Within PBE+D3, tetragonal Al₂PAs (#115) is found to have a theoretical bandgap energy of 1.5 eV.
4H-gallium(II) selenide was studied in HSE06@PBE, where its theoretical bandgap energy equals 1.5 eV. Experimentally, GaSe (P63mc) has a band gap of 3.0 eV (film, 2 layers, 77 K, scanning tunnelling spectroscopy).
Within HSE06@PBE, tetragonal LiAgGa₂S₄ (#121) is found to have a theoretical bandgap energy of 2.6 eV.
trigonal ZrSnSe₄ (#164) (+1% (0001) biaxial strain) was studied in r2SCAN+D3(BJ), where its theoretical bandgap energy equals 0.6 eV.